Simulation summary

formula & space group & case & experimental value & functional & remark & result \\
\hline
Sr2CN2F2 & P-3m1 & (11-20) surface, 10.0 Å film & - & DFT-r2SCAN & - & conduction band minimum below the vacuum level 0.8 eV \\
Au8Sb (gold antimonide) & I4/mmm, no. 139 & - & - & DFT-PBEsol & - & minimum optical phonon frequency ω_min at the Γ point (imaginary modes negative) 44.01 cm^-1 \\
BaNi2Cu3 & Cmcm & Pd substituting for Ni, 1 in 8 & - & DFT-r2SCAN & - & substitution energy E_sub -0.6 eV \\
Zr-Au-Ag compound Zr2AuAg & P4/mmm, no. 123 & V_Zr× defect, 32-atom cell, from the pure elements & - & DFT-PBEsol & - & formation enthalpy 2.0 eV \\
fluorite-type Sn2Pt(110) surface & - & 4.6 Å film & - & DFT-HSE06 & doubtful & work function 4.4 eV \\
Bi3SbS2Se2Te2 & Pm, no. 6 & - & - & PET-OMat-S (machine-learned potential) & doubtful: it includes the strain energy of another functional's geometry & energy relative to the composition-weighted average of Sb2SSeTe and Bi2SSeTe in their P21/m forms 3.389 meV/atom \\
Ti-Au-Al-Tl compound Ti4Au4AlTl3 & P-43m, no. 215 & - & - & HISS & - & theoretical band gap 0.7 eV \\
Ca-Pd-Zn compound Ca3PdZn8 & C2/m, no. 12 & (100) slab, 8.7 Å film & - & DFT-HSE06 & - & density of states within about 0.2 eV of the Fermi energy 0.420 states/eV per atom \\
MgTe & - & (010) film, about 14 Å thick & - & DFT-PBEsol & - & VBM depth below vacuum 5.8 eV \\
Nb2PdSe3S3 & Cm, no. 8 & - & - & optB88-vdW & doubtful: it includes the strain energy of another functional's geometry & energy relative to the composition-weighted average of PdNb2S6 and PdNb2Se6 in their C2/m forms -3.279 meV/atom \\
Y-Ir-Ni-Al compound Y3Ir2NiAl3 & P-62m, no. 189 & - & - & DFT-HSE06 & - & density of states within about 0.2 eV of the Fermi energy 0.472 states/eV per atom \\
Ca6Ge2O & P21/c, no. 14 & S_O defect, 1 in 4 & - & DFT (LDA) & doubtful: it includes the strain energy of another functional's geometry & substitution energy E_sub 2.7 eV \\
MoSi2-type PdTi2 & - & Al_Ti defect, 1 in 18 & - & SG4 & doubtful: it includes the strain energy of another functional's geometry & substitution energy E_sub -0.4 eV \\
Co3Zn2Ge2 (cobalt zinc germanide) & R-3m, no. 166 & (0001) slab, 19.3 Å film & - & DFT-r2SCAN & - & surface energy σ 1.4 J/m^2 \\
Mo-Pt-In compound MoPt9In2 & P4/mmm, no. 123 & V_Pt× defect (site 2 of 4), 24-atom cell, from the pure elements & - & PET-OMat-S (machine-learned potential) & - & formation enthalpy 0.7 eV \\
NaCl-type SnTe & - & Bi_Te defect, 1 in 16 & - & DFT-HSE06 & doubtful: it includes the strain energy of another functional's geometry & substitution energy E_sub 1.1 eV \\
Hf8CN7 & P2/m, no. 10 & - & - & DFT-PBEsol & - & density of states within about 0.4 eV of the Fermi energy 0.230 states/eV per atom \\
Hf5C3Sn2 & C2/m, no. 12 & P_C defect (site 2 of 2), 1 in 9 & - & DFT-r2SCAN & - & density of states within about 0.4 eV of the Fermi energy 0.300 states/eV per atom \\
Ta-Rh-Co-Zn compound TaRhCoZn & F-43m, no. 216 & (110) slab, 8.5 Å film & - & optPBE-vdW & doubtful: it includes the strain energy of another functional's geometry & surface energy σ 1.9 J/m^2 \\
Zn2HgSSe2(010) surface & Cm, no. 8 & 4.0 Å film & - & DFT-HSE06 & - & theoretical direct band gap 2.875 eV \\
SrNb5O8 & P4/m & Ta substituting for Nb (4-fold site), 1 in 10 & - & optB86b-vdW & - & density of states within about 0.4 eV of the Fermi energy 0.206 states/eV per atom \\
Pt5CdSi (platinum cadmium silicide) & P4/mmm, no. 123 & - & - & HSEsol & - & mean atomic volume 15 Å^3/atom \\
Ag-Al compound Ag7Al & P-1, no. 2 & B_i× defect, 24-atom cell, Ag-rich & - & r2SCAN+D3(BJ) & - & formation enthalpy 2.2 eV \\
Y-Pd-Ga compound YPd4Ga8 & C2/m, no. 12 & V_Ga× defect (14-fold site), 26-atom cell, from the pure elements & - & DFT-HSE06 & doubtful: it includes the strain energy of another functional's geometry & formation enthalpy 1.1 eV \\
Ti-Ta-Al compound TiTaAl4 & Cmcm, no. 63 & (010) slab, 12.2 Å film & - & DFT-PBEsol & doubtful & density of states within about 0.2 eV of the Fermi energy 0.450 states/eV per atom \\
Nb-Co compound NbCo3 & R-3m, no. 166 & - & - & SevenNet-l3i5 (machine-learned potential) & - & elastic stiffness constant C44 51.90 GPa; isotropic Poisson ratio (VRH) 0.378; polycrystalline longitudinal elastic wave velocity vl 5.714 km s⁻¹; aggregate shear-wave velocity VS 2.533 km s⁻¹; θD from elastic constants 370.6 K \\
Sn3O4 & P21/c & - & Sn3O4 (P21/c): band gap 2.46 eV (powder, nanostructure, UV-vis diffuse reflectance) & DFT (LDA) & - & theoretical band gap 1.8 eV \\
V3Si (vanadium silicide) & C2, no. 5 & Zn_Si defect, 1 in 8 & - & DFT-r2SCAN & - & lattice parameter a 10.49 Å; cell length b 9.401 Å; unit cell dimension c 4.855 Å; average distance from the dopant site to its 8 nearest neighbors 2.513 Å; volume change per atom 0.579 % \\
ordered Hg0.375Zn0.625Te & Cm, no. 8 & V_Te× defect (site 3 of 6), 32-atom cell, from the pure elements & - & PET-OMat-S+D3(BJ) (machine-learned potential) & - & formation enthalpy 3.0 eV \\
Ga4Zr8CN3 & P-3m1, no. 164 & V_N× defect (site 2 of 2), 48-atom cell, from the pure elements & - & DFT (LDA) & doubtful: it includes the strain energy of another functional's geometry & formation enthalpy 5.4 eV \\
Ga2InP2Sb & Imm2, no. 44 & Ge_P defect (next to 4 Ga), 1 in 10 & - & DFT-PBEsol & - & theoretical ε(lowest unoccupied) − ε(highest occupied) 0.000 eV \\
Er2RuAu3Sn2 & P-4m2 & - & - & DFT-PBEsol & - & total magnetic moment per atom 0.7 Bohr magnetons per atom \\